rhombohedral VZrCN (#166), fixed VTiCN cell by r²SCAN -> ρ_ab (phonon-limited, 300 K) 69.33 μΩ cm, phonon-limited resistivity along the c axis at 300 K 104.6 μΩ cm, EPC constant λ 1.265, electronic MFP λ_e (T = 300 K) 2.222 nm
trigonal RaCd2Sb2 (#164) by HSE06 -> softest optical mode frequency at q = 0 (negative if unstable) 41.10 cm-1
rhombohedral In3GaSe2S2 (#160), under an applied pressure of 6 GPa by PET-OMat-S+D3(BJ) (machine-learned potential) -> softest optical mode frequency at q = 0 (negative if unstable) 29.52 cm-1
rhombohedral ScIn3AlN5 (#160), +3% uniaxial deformation along [1-100] by r²SCAN -> softest optical mode frequency at q = 0 (negative if unstable) 54.26 cm-1
Co2AgSn4 (R-3m) by PBEsol -> c33 175.3 GPa, c44 53.76 GPa, Poisson's ratio (Voigt–Reuss–Hill average) 0.310, longitudinal sound velocity v_l (polycrystalline) 4.338 km s⁻¹, v_t (polycrystal) 2.275 km s⁻¹, elastic Debye temperature θ_D 283.3 K
orthorhombic Cu2ZnSiS4 (#31), under an applied pressure of 5 GPa by r²SCAN -> first-shell Cu bond distance (max.) 2.260 angstrom, ΔV/V_0 -4.979 %
AlInGa2N2As2 (Pm), +3% biaxial strain in the (001) plane by r2SCAN+SOC -> V/N 18.0 Å³/atom
rhombohedral Zn2SeTe (#160) by PET-OMat-S (machine-learned potential) -> V/N 26.6 Å³/atom
zinc-blende CdS (F-43m) by PBEsol -> theoretical band gap E_g 0.97 eV [experimental value: band gap = 2.42 eV (sphalerite, 298 K)]
TaNb2Mn (Immm) by PBEsol -> softest optical mode frequency at q = 0 (negative if unstable) 141.3 cm-1
In4Se5S (Pm) by AM05 -> theoretical band gap E_g 0.83 eV
Ti6Al3CN2 (C2/m) by r²SCAN -> density of states N(E) averaged over approximately E_F ± 0.4 eV 0.455 states/eV per atom
orthorhombic ZrMoN (#31) by LDA -> density of states N(E) averaged over approximately E_F ± 0.2 eV 0.572 states/eV per atom
orthorhombic Sr2Mg3O5 (#71), -0.8% uniaxial deformation along [001] by HSE06 -> theoretical minimum direct band gap 3.346 eV, strain energy per atom 0.516 meV per atom, uniaxial normal stress (compression negative) -1.620 GPa
rhombohedral HfMoWC2 (#160) by r²SCAN -> mass per unit volume 12.66 g cm⁻³, average nearest-neighbour interatomic distance 2.153 angstrom, lattice parameter along the a axis 3.158 angstrom, ⟨d_NN⟩ (Mo site, 6-fold coordination) 2.233 angstrom
TaMoSi2 (Pmm2) by PBEsol+DMFT -> maximum long-time d-shell magnetic moment in the paramagnetic phase 0.106 μ_B, largest instantaneous d-shell magnetic moment 1.739 μ_B, QP mass enhancement 1.071
InAl3P3Sb (Amm2) by PET-OMat-S (machine-learned potential) -> formation enthalpy -0.34 eV/atom
monoclinic LuTaS4 (#15), +1% uniaxial deformation along [001] by HSE12+SOC (remark: without LO-TO splitting) -> highest optical phonon frequency at Γ 448 cm-1
PbTi2O5 (Pmmn), at 3 GPa by r²SCAN -> V/N 12.1 Å³/atom
rhombohedral Hf2CSb (#166), fixed Ti2CSb cell by MS1 -> density of states N(E) averaged over approximately E_F ± 0.2 eV 0.484 states/eV per atom, average Fermi velocity 5.745 10⁵ m/s
MgGeP2 (I-42d) by r²SCAN -> c44 51.33 GPa, Poisson's ratio (Voigt–Reuss–Hill average) 0.288, longitudinal sound velocity v_l (polycrystalline) 6.325 km s⁻¹, v_t (polycrystal) 3.451 km s⁻¹, elastic Debye temperature θ_D 409.1 K
cubic MgYFe4 (#216) by PET-OMat-S (machine-learned potential) -> V/N 14.8 Å³/atom
CsNa2Bi (Pmmn), -1.5% uniaxial strain along [010] by LDA -> theoretical band gap E_g 0.00 eV
LiHSe (Amm2) by rev-vdW-DF2 -> theoretical band gap E_g 1.73 eV
tetragonal Mg4ZnSe5 (#87) by HSE06 -> V/N 20.0 Å³/atom
trigonal Ga2AlPSb2 (#156) by PBEsol -> density of states N(E) averaged over approximately E_F ± 0.2 eV 0.047 states/eV per atom
orthorhombic Ga2NSb (#26), under an applied pressure of 2 GPa by r2SCAN+D3(BJ)-ATM -> density of states N(E) averaged over approximately E_F ± 0.2 eV 0.168 states/eV per atom
hexagonal La2O3 by PET-MAD-S 1.6 (machine-learned potential) -> V/N 16.3 Å³/atom [experimental value: La2O3 (Ia-3): volume = 18.62 Å³/atom (diffraction)]
Ga2O3 (R3m) by PBEsol -> G_VRH 76.88 GPa, isotropic Young's modulus in the Voigt–Reuss–Hill (VRH) scheme 204.6 GPa, energy relative to the C2/m phase 71.54 meV per atom, Poisson's ratio (Voigt–Reuss–Hill average) 0.331, longitudinal sound velocity v_l (polycrystalline) 7.083 km s⁻¹ [experimental value: Ga2O3 (C2/m): Poisson's ratio = 0.31 (single crystal, resonant ultrasound spectroscopy); Ga2O3 (β, C2/m): shear modulus = 88 GPa (298 K, Voigt average of measured single-crystal stiffnesses), Young's modulus = 228 GPa (Voigt average from measured single-crystal stiffnesses)]
hexagonal KBrCl2 (#194), fixed RbBrCl2 cell by HSE06 -> theoretical minimum direct band gap 3.756 eV
tetragonal CaYNO (#123) by PBEsol -> formation enthalpy -2.42 eV/atom
cubic MgZrRu4 (#216), +3% biaxial strain parallel to (001), zero out-of-plane strain by PBEsol -> density of states N(E) averaged over approximately E_F ± 0.2 eV 1.252 states/eV per atom, strain energy per atom 36.66 meV per atom, average in-plane stress (σ_xx + σ_yy)/2 (tensile > 0) 11.52 GPa